First-principles data

[SCAN0] triclinic MgBeSnPbAs₄ in No. 1 (remark: doubtful: it includes the strain energy of another functional's geometry): energy relative to the I-4 ordering = -5.174 meV atom⁻¹
[mTASK] monoclinic C₆H₄N₂O in No. 14 (remark: doubtful): electron effective mass m* = 6.17 m_e
[r2SCAN] rhombohedral Au₂SnSb₂ in No. 166, biaxial ε∥ = -1.5%, (0001) plane: volume per atom = 24.0 Å^3/atom
[GW (G₀W₀@PBEsol)] rhombohedral GaAl₃BP₅ in No. 160, +1% biaxial (10-10) strain at constant perpendicular cell length: calculated smallest valence-to-conduction band gap at the same k-point = 1.713 eV
[r2SCAN] Ru2Ni in Cmcm: Debye temperature ΘD from the average sound velocity = 506.8 K
[revPBE0] Cu2ZnSiS4 in Pc, -0.5% uniaxial strain along [100]: calculated electronic band gap = 3.89 eV [measured: unstrained Cu2ZnSiS4 (phase not stated): optical gap 3.25 eV (300 K, unpolarized light, optical absorption)]
[SevenNet-l3i5 (machine-learned potential)] In3Al3P2As4 in P3m1: E_form = -0.36 eV/atom
[PBEsol] tetragonal Ba₂In₇Sn in No. 115: mean density of states in a window of roughly ±0.2 eV centred on EF = 0.287 states/eV per atom
[PBEsol] tetragonal InMn₂Rh₃ in No. 123, under uniaxial strain of +1.6% in the [001] direction: cell parameter a = 3.033 Å, lattice constant c = 9.364 Å, crystallographic density Dx = 10.28 g/cm^3, mean nearest-neighbor separation = 2.624 Å, shortest In–neighbor distance in the first coordination shell = 2.768 Å, distance from indium to the furthest atom in its first coordination sphere = 3.205 Å
[HSEsol] Ta2TiSi3C6 in P3m1 (remark: doubtful: the average over energy may be far from the value at the Fermi level itself, and can even change the other way): mean density of states in a window of roughly ±0.4 eV centred on EF = 0.254 states/eV per atom
[PBEsol] LuTi2FeN in P4/mmm, at 3 GPa: cell parameter a = 4.016 Å, lattice constant c = 4.499 Å, crystallographic density Dx = 7.795 g/cm^3, mean nearest-neighbor separation = 2.222 Å, average Lu-site bond length (2 nearest neighbors) = 2.249 Å
[PBEsol] cubic LaGaO₃ in No. 221: cell parameter a = 3.866 Å, crystallographic density Dx = 7.374 g/cm^3, mean nearest-neighbor separation = 2.093 Å [measured: LaGaO3 (perovskite, Pnma): density 7.208 g/cm³ (from unit-cell volume)]
[MACE-MPA-0 (machine-learned potential)] cubic CrGa in No. 221, under uniaxial strain of -0.8% in the [111] direction: energy relative to the unstrained structure = 0.552 meV atom⁻¹, σ (uniaxial, tension positive) = -1.546 GPa
[SCAN] Ba2InSbP in P21/m, at 2 GPa: mean density of states in a window of roughly ±0.2 eV centred on EF = 0.475 states/eV per atom
[rev-vdW-DF2] tetragonal Bi₃S₃O₂ in No. 139, P = 2 GPa: volume per atom = 20.3 Å^3/atom [measured: Bi3S3O2 (I4/mmm) at ambient pressure: volume 20.31 Å³/atom (diffraction)]
[PBEsol] tetragonal CaSc₂Te₄ in No. 97 (remark: doubtful): total (electronic + ionic) dielectric constant = 22.8